Calculated properties

ZnCdSSe (100) (space group Pmn2$_{1}$, orthorhombic), 6.1 Å film; DFT-PBEsol; calculated smallest direct gap 2.087 eV [experiment: Cd0.5Zn0.5S0.5Se0.5 (wurtzite, P63mc): band gap 2.45 eV (film, 300 K, optical transmission)]
CsCdInP2 (space group C2/m), (100) surface, 20.5 Å film; sX-LDA; ionization potential 4.0 eV
Y4AlSe2 (space group P21/m), neutral Y vacancy (next to 2 Al and 2 Se), 28-atom cell, from the pure elements; r2SCAN+SOC (remark: doubtful: it includes the strain energy of another functional's geometry); formation energy 2.5 eV
CuBa$_{2}$O$_{3}$ (100) (space group Immm, orthorhombic), 5.6 Å film; DFT-PBEsol; work function 2.9 eV
Au$_{4}$PdSr (space group P-6m2, hexagonal); DFT-HSE06 (remark: doubtful); density of states within about 0.4 eV of the Fermi level 0.208 states/eV per atom
Pd13Si2 (space group P-1), (100) surface, 9.7 Å film; DFT-HSE06; calculated band gap 0.0 eV
IrB (space group Pnma), (010) surface, 7.7 Å film; DFT-r2SCAN; calculated band gap 0.0 eV
GaInNAs (space group Pmc2$_{1}$, orthorhombic), substitutional Si impurity at the N site, 1 in 8; PBEsol+D3(BJ) (remark: doubtful: the moment doesn't fit the electron count, so bands are partly filled on this k-mesh); net spin moment of the cell 0.799 μB; largest spin moment on one atom 0.092 μB
hafnium trisulphide (space group P2$_{1}$/m, monoclinic), substitutional Mo impurity at the Hf site, 1 in 8; vdW-DF-cx (remark: doubtful: it includes the strain energy of another functional's geometry); substitution energy 3.5 eV
Co$_{4}$ZrP$_{2}$ (001) (space group P4$_{2}$/mnm, tetragonal), 3.5 Å film; DFT-r2SCAN (remark: doubtful); surface energy 2.1 J/m²
NbLuSr$_{2}$O$_{6}$ (space group P2$_{1}$/c, monoclinic); DFT-r2SCAN; volume 14 Å³ per atom
PtFe$_{2}$ (001) (space group I4$_{1}$/amd, tetragonal), 16.9 Å film; EV93; calculated band gap 0.0 eV
CaBaGe (space group Pnma, orthorhombic); WC; calculated smallest direct gap 0.170 eV
Zr3TiW2Si4 (space group Amm2); DFT-r2SCAN; transverse speed of sound in a polycrystal 3.785 km/s; elastic Debye temperature 490.9 K
Sn$_{3}$Sc$_{4}$ (space group I-43d, cubic), neutral Sn vacancy, 28-atom cell; DFT-r2SCAN; mean outward shift of the defect site's first shell of neighbours 0.031 Å; largest shift of a host atom 0.113 Å
NbHf$_{2}$Ge (110) (space group P4/mmm, tetragonal), 4.9 Å film; DFT-r2SCAN; density of states within about 0.2 eV of the Fermi level 1.249 states/eV per atom
Ti$_{2}$CSb (11-20) (space group R-3m, rhombohedral), 6.4 Å film; DFT-r2SCAN; mean distance to the nearest neighbour 2.272 Å; distance between the film's outermost nuclei 5.384 Å; shortest distance between two atoms 2.035 Å
WCo$_{2}$Si$_{2}$ (100) (space group I4/mmm, tetragonal), 3.5 Å film; HSE12s; calculated band gap 0.0 eV
Cr$_{6}$W$_{7}$ (10-11) (space group R-3m, rhombohedral), 8.2 Å film; HISS; work function 4.6 eV
Ga$_{2}$Ca$_{4}$N (110) (space group I4$_{1}$/amd, tetragonal), 8.4 Å film; DFT-HSE06; density of states within about 0.2 eV of the Fermi level 0.272 states/eV per atom
CsCl-type GaCo, substitutional Re impurity at the Co site, 1 in 16; PBEsol+DMFT; largest lasting moment of a d shell in the paramagnet 0.205 μB; largest instantaneous moment of a d shell 1.374 μB
ordered Sn$_{0.25}$Ge$_{0.75}$Se$_{2}$ (space group C2, monoclinic); MACE-MPA-0 (machine-learned potential); formation energy -0.3 eV per atom
silicon sesquitelluride (space group P-31m, trigonal), freestanding sheet, 2 layers; rVV10; cleavage energy 0.4 J/m²
Nb2IrS6 (space group C2/m), sheet, 1 layer; vdW-DF; density of states within about 0.2 eV of the Fermi level 0.170 states/eV per atom
SnTiHfS6 (space group Cm), neutral F(i) center, 27-atom cell, from the pure elements; r2SCAN+D3(BJ); formation energy -1.9 eV
Co$_{2}$MoTi$_{3}$Si$_{3}$ (space group Amm2, orthorhombic); DFT-HSE06; density of states within about 0.4 eV of the Fermi level 0.350 states/eV per atom
Ni$_{2}$YMgSi$_{2}$ (11-20) (space group P-3m1, trigonal), 8.1 Å film; DFT-PBEsol; surface energy 1.6 J/m²
Pd$_{3}$Co (110) (space group P4/mmm, tetragonal), 3.8 Å film; DFT-PBEsol; surface energy 2.0 J/m²
VTi$_{2}$Se$_{6}$ (space group C2/m, monoclinic); HSE06+D3(BJ); formation energy -1.1 eV per atom
NiTiGe (010) (space group Pnma, orthorhombic), 7.4 Å film; DFT (LDA); work function 4.4 eV
Al$_{2}$IrHf (space group Cmcm, orthorhombic), substitutional Ni impurity at the Ir site, 1 in 8; DFT-PBEsol; density of states within about 0.4 eV of the Fermi level 0.433 states/eV per atom
SrBiVO5 (space group P-1), Cl substituting for O (site 3 of 5), 1 in 20; DFT-HSE06; substitution energy 2.4 eV